According to r²SCAN+rVV10, SnSSe (space group C2/c, #15) (remark: doubtful: it includes the strain energy of another functional's geometry) has a formation energy per atom of -0.52 eV/atom.

According to HSE, CsZnTlF$_{4}$ (space group Fmm2, #42) has a calculated electronic band gap of 5.46 eV.

At the GGA-PBEsol level, CsPbBr$_{3}$ (space group P4/mbm, #127) shows a cell volume per atom of 39.2 Å3/atom. Experimentally, CsPbBr3 (Pnma) has a volume of 39.66 Å³/atom (293 K, diffraction).

At the PET-OMAD-S+D3(BJ) (machine-learned potential) level, KBrF$_{6}$(11-20) (space group R-3m, #166) (t$_{film}$ = 11.5 Å) shows a surface energy σ of 0.13 J m⁻².